First-principles data

crystal; symmetry; method; volume [Å³ per atom]; measured
TiTe; P-6m2; DFT (PBEsol); 20.4; TiTe (P63/mmc): volume 20.34 Å³/atom (diffraction)
NiPtAl2; P4/mmm; r2SCAN meta-GGA; 13.1; -